Formula, Space group, Case, Method, Result, experimental value
MgCd3Te4, #121, -, GGA-PBEsol, cell volume per atom 34.0 Å^3/atom, -
RhAg4, #87, "uniaxial strain ∥ [001]: +2.4%, transverse dimensions constant", MS0, computed electronic band gap 0.00 eV, -
chalcopyrite silver aluminum sulfide, -, -, GGA-PBEsol, cell volume per atom 20.7 Å^3/atom, volume 20.80 Å³/atom (diffraction)
Sr2AgHg, #38, -, rev-vdW-DF2, formation enthalpy -0.42 eV atom⁻¹, -
InPOS3, #1, constrained to the GaPOS3 lattice, B3PW91, computed electronic band gap 3.92 eV, -
CoGe2I6, #12, -, r2SCAN+rVV10, mean distance between the germanium site and the 6 closest atoms 2.982 Å, -
B2 cobalt aluminide, -, biaxially strained by +2% in the (111) plane, EAM (force field), lowest optical-branch frequency at the BZ center (negative for an imaginary mode) 257.9 1/cm, -
Pb5ZnSe2Te4, #156, -, r2SCAN+SOC, hole eff. mass (directional harmonic avg.) 0.510 m_e, -